First-principles data

Calculations on hexagonal ordered W$_{0.5}$Mo$_{0.5}$B$_2$ [P6$_3$mc] with PBE yield a DOS within ~0.4 eV of E$_F$ of 0.289 states/eV per atom.

With PBEsol, we obtain for Ti7C3N4 [R3m] (+1.5% biaxial strain in the (11-20) plane) a DOS within ~0.4 eV of E$_F$ of 0.321 states/eV per atom, a strain energy per atom of 7.828 meV atom⁻¹ and an avg. in-plane stress (+ = tension) of 8.659 GPa.

Calculations on monoclinic Ti$_2$SnMoS$_8$ [C2/m] (sheared by +3.6% between the [010] and [100] axes) with PBEsol yield a DOS within ~0.4 eV of E$_F$ of 0.407 states/eV per atom, a strain energy per atom of 2.970 meV atom⁻¹ and a shear stress of 1.284 GPa.

Calculations on cubic MgCuAl$_4$O$_8$ [F$\bar{4}$3m] (+2% strain applied along the [001] axis) with PW91 yield a DOS within ~0.4 eV of E$_F$ of 0.232 states/eV per atom, a spin polarization near the Fermi level of -77.53 % and a largest local magnetic moment (spin contribution) of 0.602 Bohr magnetons.

Calculations on tetragonal Ru$_4$Pt$_2$NiAl$_7$ [P4mm] (under 6 GPa) with SCAN yield a DOS within ~0.4 eV of E$_F$ of 0.401 states/eV per atom.

Calculations on tetragonal Mn2Sb [P4/nmm] (+1.5% uniaxial strain along [001]) with r²SCAN yield a DOS within ~0.4 eV of E$_F$ of 0.596 states/eV per atom and a largest local magnetic moment (spin contribution) of 3.814 Bohr magnetons. Measurements on unstrained Mn2Sb (P4/nmm) find an ordered moment of 2.13 μB (single crystal, for Mn, single-crystal neutron diffraction extrapolated to 0 K).

With PBE, we obtain for SnSi [Pmma] (Pmm2 order with 50% unlike pairs) a DOS within ~0.4 eV of E$_F$ of 0.122 states/eV per atom and an energy relative to the Pmma ordering of 0.009 meV atom⁻¹.

Calculations on orthorhombic Sr$_2$PdAu$_3$Ge$_4$ [Ibam] (ordered Ibam structure with 25% unlike-atom pairs) with r²SCAN yield a DOS within ~0.4 eV of E$_F$ of 0.375 states/eV per atom and an energy relative to the C222 ordering of -2.187 meV atom⁻¹.

Calculations on orthorhombic HfNbTi$_2$O$_8$ [Pmmm] (under 8 GPa) with rev-vdW-DF2 yield a DOS within ~0.4 eV of E$_F$ of 0.381 states/eV per atom.

With WC, we obtain for trigonal TaVN$_2$ [P3m1] a DOS within ~0.4 eV of E$_F$ of 0.558 states/eV per atom.

Calculations on hexagonal Cu$_2$Cd [P6$_3$/mmc] (-1% strain applied along the [11$\bar{2}$0] axis) with PBEsol yield a DOS within ~0.4 eV of E$_F$ of 0.347 states/eV per atom, a strain energy per atom of 0.513 meV atom⁻¹ and an applied uniaxial stress (σ > 0 for tension) of -0.949 GPa.

Calculations on α-Ta$_5$Si$_3$ [I4/mcm] with r²SCAN yield a DOS within ~0.4 eV of E$_F$ of 0.340 states/eV per atom.

With PBEsol, we obtain for hexagonal ScRh$_6$AsP$_3$ [P$\bar{6}$] a DOS within ~0.4 eV of E$_F$ of 0.479 states/eV per atom.

Calculations on trigonal NbWSn$_2$Se$_8$ [P3m1] (under 6 GPa) with PBE yield a DOS within ~0.4 eV of E$_F$ of 0.403 states/eV per atom.

Calculations on tetragonal Li$_3$Ti$_8$O$_{16}$ [P$\bar{4}$m2] (+3% strain along [001], no Poisson relaxation) with optB88-vdW yield a DOS within ~0.4 eV of E$_F$ of 0.296 states/eV per atom.

With PBEsol, we obtain for cubic CuIn$_2$O$_4$ [Fd$\bar{3}$m] a DOS within ~0.4 eV of E$_F$ of 0.530 states/eV per atom, a spin polarization near the Fermi level of -67.65 % and a largest local magnetic moment (spin contribution) of 0.601 Bohr magnetons.

Calculations on monoclinic In$_3$Cu$_5$O$_4$ [C2/m] with PBEsol yield a DOS within ~0.4 eV of E$_F$ of 0.208 states/eV per atom.

With PBE, we obtain for tetragonal Y$_2$CoAl$_8$ [P4/mmm] a DOS within ~0.4 eV of E$_F$ of 0.328 states/eV per atom.

With LDA, we obtain for Ga2NP [P3m1] a DOS within ~0.4 eV of E$_F$ of 0.185 states/eV per atom.

Calculations on trigonal WTiAl$_{10}$ [P312] (-3% strain along [0001], no Poisson relaxation) with PBEsol (remark: doubtful) yield a DOS within ~0.4 eV of E$_F$ of 0.466 states/eV per atom.

Calculations on rhombohedral In$_6$As [R$\bar{3}$m] with r²SCAN+SOC yield a DOS within ~0.4 eV of E$_F$ of 0.431 states/eV per atom.

With WC, we obtain for L10 FePd [P4/mmm] (no spin) a DOS within ~0.4 eV of E$_F$ of 2.170 states/eV per atom.

Calculations on monoclinic Nb$_2$VN$_3$ [C2/m] ((001) biaxial strain, ε = +1%) with PBEsol yield a DOS within ~0.4 eV of E$_F$ of 0.303 states/eV per atom, a strain energy per atom of 3.917 meV atom⁻¹ and an avg. in-plane stress (+ = tension) of 6.534 GPa.

With r²SCAN, we obtain for monoclinic HfZr$_2$N$_3$ [Cm] (+2.4% strain applied along the [001] axis) a DOS within ~0.4 eV of E$_F$ of 0.251 states/eV per atom, a strain energy per atom of 6.694 meV atom⁻¹ and an applied uniaxial stress (σ > 0 for tension) of 7.393 GPa.

Calculations on hexagonal WN [P6$_3$mc] with LDA yield a DOS within ~0.4 eV of E$_F$ of 0.382 states/eV per atom.

Calculations on orthorhombic MoFeNi$_2$P$_2$ [Amm2] with PBEsol yield a DOS within ~0.4 eV of E$_F$ of 0.662 states/eV per atom, a spin polarization near the Fermi level of -30.43 % and a largest local magnetic moment (spin contribution) of 1.805 Bohr magnetons.

With PBEsol, we obtain for Mo$_6$InSe$_8$ Chevrel phase ((0001) biaxial strain, ε = -1%) a DOS within ~0.4 eV of E$_F$ of 0.530 states/eV per atom, a strain energy per atom of 1.364 meV atom⁻¹ and an avg. in-plane stress (+ = tension) of -1.011 GPa.

With r²SCAN, we obtain for trigonal Au$_5$CuSn$_6$ [P$\bar{3}$m1] ((0001) biaxial strain, ε = +0.8%) a DOS within ~0.4 eV of E$_F$ of 0.321 states/eV per atom, a strain energy per atom of 1.426 meV atom⁻¹ and an avg. in-plane stress (+ = tension) of 1.265 GPa.

Calculations on Gd2Co7-type La$_2$Ni$_7$ (+2% (0001) biaxial strain, out-of-plane dimension fixed) with PBE yield a DOS within ~0.4 eV of E$_F$ of 0.988 states/eV per atom.

With LDA, we obtain for monoclinic Ti$_7$PdSi$_8$ [Pm] a DOS within ~0.4 eV of E$_F$ of 0.577 states/eV per atom.

Calculations on hexagonal Co$_6$ZrSiGe$_5$ [P6mm] ((0001) biaxial strain, ε = -1.5%) with PBEsol (remark: doubtful: the average over energy may be far from the value at the Fermi level itself, and can even change the other way) yield a DOS within ~0.4 eV of E$_F$ of 0.689 states/eV per atom.

Calculations on HfZr2Ni3 [Amm2] (+3.6% uniaxial strain along [100], other dimensions held) with PBEsol yield a DOS within ~0.4 eV of E$_F$ of 0.814 states/eV per atom.